DFT results

Crystal & Symmetry & System & Theory & Remark & Result & lab value \\
\hline
IrSi & F-43m & - & PBE & doubtful: it includes the strain energy of another functional's geometry & relative energy E_rel (reference: Pnma structure) 507.6 meV/atom & - \\
ordered Ge0.75Si0.25 & P3m1 & under uniaxial strain of -1.5% in the [0001] direction & PET-MAD-S 1.6 (machine-learned potential) & - & cell volume per atom 22 A^3/atom & - \\
M'-YTaO4 & P2/c & -1.5% biaxial strain in the (100) plane & LDA & - & cell volume per atom 12 A^3/atom & unstrained YTaO4 (P2/c): volume = 12.22 Å³/atom (diffraction) \\
cesium hexafluorotitanate & P-3m1 & under uniaxial strain of +2.4% in the [1-100] direction, other dimensions fixed & PET-OMat-S+D3(BJ) (machine-learned potential) & - & energy relative to the unstrained structure 1.419 meV/atom; tension-positive uniaxial stress 0.970 GPa & - \\
ordered CdSe0.5Te0.5 & R3m & - & CHGNet 0.3.0 (machine-learned potential) & - & cell volume per atom 33 A^3/atom & - \\
hcp Cd & P63/mmc & - & PW91 & - & electronic DOS in a window of about ±0.2 eV centered on the Fermi energy 0.219 states/eV per atom & - \\
GeSi2 & I-4m2 & under uniaxial strain of +2% in the [001] direction & PBE & without LO-TO splitting & highest-frequency Γ mode without LO–TO splitting 465 cm^-1 & - \\
Na2TaNbO6 & R-3 & - & PBEsol & doubtful & CBM effective mass 0.46 m_0 & - \\